{"compound": "Nb2MnIn", "space_group": "P4/mmm", "system": "-1.5% biaxial strain in (001), no Poisson relaxation", "method": "mTASK", "density of states N(E) averaged over approximately E_F ± 0.2 eV [states/eV per atom]": 0.592, "mean magnitude of the group velocity on the Fermi surface [10⁵ m/s]": 4.484}
{"compound": "Hg2Be3Se3Te2", "space_group": "Cm", "method": "MACE-MPA-0 (machine-learned potential)", "softest optical mode frequency at q = 0 (negative if unstable) [cm-1]": 27.01}
{"compound": "CsSn2Br5", "space_group": "I4/mcm", "system": "-1.5% uniaxial strain along [110]", "method": "HSE06", "computed smallest valence-to-conduction band gap at the same k-point [eV]": 3.353, "measured": "unstrained CsSn2Br5 (I4/mcm): band gap 3.3 eV (powder, diffuse reflectance)"}
{"compound": "Zr2TaSb", "space_group": "P4/mmm", "method": "r2SCAN", "density of states N(E) averaged over approximately E_F ± 0.2 eV [states/eV per atom]": 0.514, "mean magnitude of the group velocity on the Fermi surface [10⁵ m/s]": 4.497}
{"compound": "Sc4CoRu3C8", "space_group": "I-42m", "system": "at p = 1.5 GPa", "method": "r2SCAN", "a-axis length [angstrom]": 4.929, "c-axis lattice parameter [angstrom]": 14.68, "volumetric mass density [g cm⁻³]": 5.942, "mean nearest-neighbor separation [angstrom]": 1.769, "shortest center-to-vertex distance in the Ru coordination polyhedron [angstrom]": 2.113, "longest Ru bond length in the first coordination shell [angstrom]": 2.207}
{"compound": "Mg2TeS5", "space_group": "C2/c", "method": "PBEsol", "density of states N(E) averaged over approximately E_F ± 0.4 eV [states/eV per atom]": 0.162}
{"compound": "CsCl-type iron monosilicide", "system": "under uniaxial strain of -1% in the [001] direction", "method": "HSE06", "V/N [Å^3/atom]": 9.9}
{"compound": "ScV2", "space_group": "P6/mmm", "method": "SevenNet-l3i5 (machine-learned potential)", "elastic stiffness c11 [GPa]": -166.0, "elastic stiffness c12 [GPa]": 455.9, "elastic stiffness c13 [GPa]": 78.76, "elastic stiffness c33 [GPa]": 175.3, "elastic stiffness c44 [GPa]": 30.25}
{"compound": "CaFeCl5", "space_group": "C2/c", "method": "HISS", "remark": "not the ground state", "max. atomic spin moment m_s [Bohr magnetons]": 4.247}
{"compound": "Ga2S3", "space_group": "Cm", "system": "+1.6% uniaxial strain along [001]", "method": "HSE06", "computed smallest valence-to-conduction band gap at the same k-point [eV]": 2.597, "measured": "unstrained Ga2S3 (Cc): band gap 3.2 eV"}
{"compound": "Nb2V3Pt", "space_group": "Cmmm", "method": "SevenNet-l3i5 (machine-learned potential)", "K_0 [GPa]": 188}
{"compound": "Sc5SeS4", "space_group": "Immm", "system": "-1% uniaxial strain along [100]", "method": "r2SCAN-L", "density of states N(E) averaged over approximately E_F ± 0.2 eV [states/eV per atom]": 0.583}
{"compound": "In2CoNiSb2", "space_group": "R3m", "method": "MACE-MPA-0 (machine-learned potential)", "remark": "without LO-TO splitting", "highest-frequency Γ mode without LO–TO splitting [cm-1]": 172}
{"compound": "Ta7Fe6", "space_group": "R-3m", "method": "r2SCAN", "density of states N(E) averaged over approximately E_F ± 0.4 eV [states/eV per atom]": 0.835, "spin polarisation near the Fermi level [%]": 4.09, "max. atomic spin moment m_s [Bohr magnetons]": 1.911}
{"compound": "Ba4AsS3", "space_group": "Pm-3m", "method": "LDA", "density of states N(E) averaged over approximately E_F ± 0.2 eV [states/eV per atom]": 0.541}
{"compound": "CsPbI3 (cesium lead triiodide)", "space_group": "Cmcm", "method": "PBEsol", "computed smallest valence-to-conduction band gap at the same k-point [eV]": 2.279}
{"compound": "Lu2SeO5", "space_group": "Aem2", "method": "r2SCAN+rVV10", "formation energy from the elements [eV atom⁻¹]": -2.78}
{"compound": "Nb5Cr", "space_group": "Cmmm", "system": "-1% (001) biaxial strain", "method": "r2SCAN", "V/N [Å^3/atom]": 16.7}
{"compound": "AgCu2BiSe4", "space_group": "I-42m", "method": "PBEsol+D3(BJ)", "density of states N(E) averaged over approximately E_F ± 0.2 eV [states/eV per atom]": 0.598}
{"compound": "Mg7CdO8", "space_group": "R-3m", "method": "PBEsol", "V/N [Å^3/atom]": 9.8}
{"compound": "Pb2Cr3As2O2", "space_group": "I-4m2", "method": "PBEsol", "density of states N(E) averaged over approximately E_F ± 0.2 eV [states/eV per atom]": 0.626, "spin polarisation near the Fermi level [%]": 55.99, "max. atomic spin moment m_s [Bohr magnetons]": 2.697}
{"compound": "Ag2CdSnSSe3", "space_group": "Amm2", "method": "WC", "density of states N(E) averaged over approximately E_F ± 0.4 eV [states/eV per atom]": 0.316}
{"compound": "Co2Se3 (cobalt sesquiselenide)", "space_group": "P2_1/m", "method": "PBEsol", "V/N [Å^3/atom]": 16.2}
{"compound": "MgCdZn2Se2S2", "space_group": "Cm", "method": "PBEsol", "mean Cd-site bond distance (CN = 4) [angstrom]": 2.556}